monoclinic ZrTiO4 (zirconium titanate) (space group #12) | rigid-ion Morse (force field) | volume per atom 13 Å³/atom
InGa3O6 (space group R3) | GGA-PBEsol | volume per atom 10 Å³/atom
rhombohedral Ga1 Lu1 O3 (space group #146) | GGA-PBEsol | volume per atom 12 Å³/atom
rock-salt lithium chloride | PET-OMat-S (machine-learned potential) | volume per atom 17 Å³/atom; vs observed: volume 17.00 Å³/atom (diffraction)
Sr2ZnWO6 (space group P21/c) | DFT-LDA | volume per atom 12 Å³/atom; vs observed: volume 12.52 Å³/atom (diffraction)
monoclinic Sc2O3 (scandium sesquioxide) (space group #12) | r²SCAN | volume per atom 12 Å³/atom; vs observed: Sc2O3 (Ia-3): volume 11.89 Å³/atom (296 K, diffraction)
monoclinic Al1 As3 In4 P2 (space group #8) | PET-OMAD-S (machine-learned potential) | volume per atom 26 Å³/atom
La4SeSO12 (space group C2) | GGA-PBEsol | volume per atom 14 Å³/atom
cubic Br3 Cu4 I1 (space group #215) | GFN1-xTB (tight binding) | volume per atom 26 Å³/atom
Au3NbSe2S2 (space group Cmm2) | GGA-PBE | volume per atom 28 Å³/atom
trigonal C2 Hf1 Si1 (space group #156) | GGA-PBEsol | volume per atom 13 Å³/atom
tetragonal B2 Co2 La1 (space group #139) | GGA-PBEsol | volume per atom 13 Å³/atom
trigonal Cs1 F6 Rb1 Zr1 (space group #164) | vdW-DF | volume per atom 20 Å³/atom
rhombohedral Ag1 Cd1 (space group #166) | GGA-PBE | volume per atom 19 Å³/atom; vs observed: Ag1 Cd1 (Pm-3m): volume 18.46 Å³/atom (diffraction)
rhombohedral In1 O4 Sc1 Zn1 (space group #160) | MACE-MPA-0 (machine-learned potential) | volume per atom 13 Å³/atom
rhombohedral As1 Ga1 In1 Sb1 (space group #160) | GGA-PBEsol | volume per atom 28 Å³/atom